Simulation summary

r²SCAN+rVV10 run on orthorhombic Rb2MoS4 (space group Pnma) finished: incompressibility = 19 GPa
r2SCAN run on tetragonal NaTa9Bi2 (space group P4/mmm) finished: incompressibility = 98 GPa
r2SCAN run on tetragonal Nb3Bi (space group P4/nmm) finished: incompressibility = 63 GPa
PBEsol run on hexagonal Sc3GeSi4 (space group P-6) finished: incompressibility = 104 GPa
r2SCAN run on monoclinic Hf(CO3)2 (space group P2_1/c) finished: incompressibility = 19 GPa
r2SCAN run on orthorhombic Zr2N2Te (space group Immm) finished: incompressibility = 117 GPa
r2SCAN run on triclinic NaSr2Y(CN2)4 (space group P-1) finished: incompressibility = 50 GPa
r²SCAN+rVV10 run on tetragonal CsPt3Ga4 (space group P4/mmm) finished: incompressibility = 38 GPa
r2SCAN run on monoclinic Ba2Nb2O5N (space group Pm) finished: incompressibility = 178 GPa
r²SCAN+U+rVV10 run on WB2O6 (space group P21212) finished: incompressibility = 44 GPa
r2SCAN run on tetragonal Hf2RuSb2 (space group P-4m2) finished: incompressibility = 114 GPa
r²SCAN+U run on SrLa15Ni8O24F16 (space group P1) finished: incompressibility = 103 GPa
r2SCAN run on ThSi (space group Pnma) finished: incompressibility = 98 GPa
r²SCAN+U+rVV10 run on monoclinic CuCrO4 (space group P2_1/m) finished: incompressibility = 65 GPa
r2SCAN run on trigonal NaCaCuSiC6 (space group P3m1) finished: incompressibility = 88 GPa
r2SCAN run on rhombohedral CmZnPO (space group R-3m) finished: incompressibility = 102 GPa
r2SCAN run on monoclinic Ti3O5 (space group C2/m) finished: incompressibility = 181 GPa
r2SCAN run on triclinic Bi2O3 (space group P-1) finished: incompressibility = 34 GPa; vs observed: Bi2O3 (alpha, monoclinic, P21/c): bulk modulus = 85.4 GPa (powder, 300 K, high-pressure synchrotron XRD)
r2SCAN run on tetragonal CsIr10Zn4Al4As2 (space group P4/mmm) finished: incompressibility = 103 GPa
r2SCAN run on triclinic Sr16AcBi8Sc7O48 (space group P-1) finished: incompressibility = 135 GPa
r2SCAN run on Ba2ZnO2F2 (space group Cmce) finished: incompressibility = 66 GPa
r2SCAN run on orthorhombic CuMnS2 (space group Pnma) finished: incompressibility = 74 GPa
r²SCAN+U+rVV10 run on trigonal Cr3H3SiCO6 (space group P-3) finished: incompressibility = 43 GPa
r²SCAN+U run on tetragonal Ba3VO5 (space group I4/mcm) finished: incompressibility = 77 GPa